Computed values

At the r2SCAN+rVV10 level, CaTaVO₆ (P1) shows a V/N of 13 Å3/atom. According to r²SCAN, Hg₂(CN₂)Cl₂ (P2₁/c) has a V/N of 20 Å3/atom. Experimentally, it has a volume of 19.75 Å³/atom (diffraction). At the r2SCAN+rVV10 level, Cs2MgGeCl6 (Fm-3m) shows a V/N of 27 Å3/atom. At the r2SCAN+rVV10 level, LiTlHPO₃ (C2) shows a V/N of 13 Å3/atom. In experiments on it, the volume is 13.84 Å³/atom (diffraction). According to GGA-PBEsol, D023 hafnium trialuminide has a V/N of 17 Å3/atom. According to r²SCAN, KNd₂CuS₄ (Cmcm) has a V/N of 25 Å3/atom. Measurements on it find a volume of 24.27 Å³/atom (diffraction). At the r2SCAN+rVV10 level, NaSbP₂Se₆ (P2₁) shows a V/N of 26 Å3/atom. According to r²SCAN, ThAl₂ (I4₁/amd) has a V/N of 24 Å3/atom. Experiment gives ThAl2 (P6/mmm) a volume of 23.13 Å³/atom (diffraction). At the GGA-PBE level, TlGeBr3 (R-3) shows a V/N of 41 Å3/atom. According to r²SCAN, Ca4AsCl5 (P-3m1) has a V/N of 29 Å3/atom. According to r2SCAN+rVV10, Li₃AcBi₂ (P3̄m1) has a V/N of 26 Å3/atom. At the r2SCAN+rVV10 level, CaCuZnP₂ (P3m1) shows a V/N of 18 Å3/atom. At the rev-vdW-DF2 level, Ba₂H₃Cl (P3̄m1) shows a V/N of 20 Å3/atom. At the r2SCAN+rVV10 level, Ca₂ZnH₂ (I4/mmm) shows a V/N of 18 Å3/atom. According to r²SCAN, YBeAl₂B (I4mm) has a V/N of 14 Å3/atom. According to rev-vdW-DF2, LiSrBi₂I (P4/nmm) has a V/N of 31 Å3/atom. According to r2SCAN+rVV10, 1T'-tantalum(IV) telluride has a V/N of 27 Å3/atom. Experimentally, it has a volume of 26.32 Å³/atom (diffraction). According to r²SCAN, YZn3N3 (P63/mmc) has a V/N of 12 Å3/atom. At the r²SCAN level, KScO2 (P63/mmc) shows a V/N of 14 Å3/atom. At the r2SCAN+rVV10 level, Cs₂LiLaI₆ (P3̄m1) shows a V/N of 44 Å3/atom. At the rev-vdW-DF2 level, AuICl₄ (C2/m) shows a V/N of 30 Å3/atom. According to r²SCAN, NbRuP (Pnma) has a V/N of 14 Å3/atom. According to r²SCAN, Sr₂Ge₂TeO₉ (I222) has a V/N of 13 Å3/atom. At the GGA-PBEsol level, YThSe₂ (R3̄m) shows a V/N of 24 Å3/atom.